DFT results

Pb4AgO4Cl, free-standing 2D crystal by DFT (PBEsol) → electron affinity 2.84 eV
trigonal AlIn2Cu3O6 (space group No. 164) by PBEsol+U → computed smallest direct gap 1.669 eV
orthorhombic GaCuPCl (space group No. 24), biaxially strained by -1% in the (001) plane by GLLB-SC → hole mass (harmonic mean over directions) 0.635 m_e
tetragonal MoTa3 (space group No. 123) by DFT (PBEsol) → computed band gap 0.00 eV
rutile MnF2 (space group No. 136) by PBE+U → largest spin moment on one atom 4.563 μB; vs measured: ordered moment 5 μB (rutile, for Mn)
rhombohedral TiAl2SrO6 (space group No. 155), external pressure of 7.5 GPa by rigid-ion Morse (force field) → volume 10.1 Å³/atom
PdCo3 (space group Cmmm) by TPSS → computed band gap 0.00 eV
tetragonal ZnBa2N2 (space group No. 139), biaxially strained by -3% in the (100) plane by DFT-LDA → volume 20.5 Å³/atom; vs measured: unstrained ZnBa2N2 (I4/mmm): volume 22.51 Å³/atom (diffraction)
tetragonal Ni2Pt (space group No. 139) by DFT (PBE) → Drude plasma energy (along c) 6.235 eV, resistivity times mean free path, ρλ (mean over directions) 4.989 10⁻¹⁶ Ω m², resistivity times mean free path, ρλ (in the basal plane) 4.699 10⁻¹⁶ Ω m², resistivity times mean free path, ρλ (along c) 5.695 10⁻¹⁶ Ω m²
hexagonal Ge3Sb4 (space group No. 176) by PET-OMAD-S (machine-learned potential) → volume 32.3 Å³/atom
hexagonal Ni2Sc2N3I3 (space group No. 187) by PET-OMat-S (machine-learned potential) (remark: without LO-TO splitting) → top optical phonon 423 cm-1
Na2IrO3 (space group C2/m) by optB86b-vdW → density of states within about 0.4 eV of the Fermi level 0.499 states/eV per atom, spin polarisation near the Fermi level -36.46 %, largest spin moment on one atom 0.622 μB; vs measured: ordered moment 0.22 μB (for Ir, at a low temperature, by neutron diffraction, on a single crystal)
cubic FePt (space group No. 221) by DFT (PBE) (remark: not the ground state) → density of states within about 0.2 eV of the Fermi level 1.340 states/eV per atom, mean Fermi velocity 3.080 10⁵ m/s, spin polarisation near the Fermi level -81.29 %, elastic constant C11 114.2 GPa, elastic constant C12 229.0 GPa, elastic constant C44 78.87 GPa
tetragonal TaYO4 (space group No. 119), biaxially strained by +2.4% in the (001) plane by r2SCAN+rVV10 → energy relative to the unstrained cell 14.91 meV/atom, mean in-plane stress, positive in tension 6.854 GPa
trigonal Zn3MgO4 (space group No. 156) by GW (G0W0@PBEsol) → computed smallest direct gap 2.536 eV; vs measured: Mg0.25Zn0.75O (alloy, wurtzite, P63mc): band gap 3.8 eV (film, 300 K, optical absorption)
C15 HfZn2 (space group Fd-3m) by DFT (PBEsol) → density of states within about 0.2 eV of the Fermi level 1.115 states/eV per atom, shear modulus (Hill average) 65.32 GPa, Young's modulus (Hill average) 166.8 GPa, elastic constant C11 210.3 GPa, elastic constant C44 66.06 GPa, transverse speed of sound in a polycrystal 2.453 km/s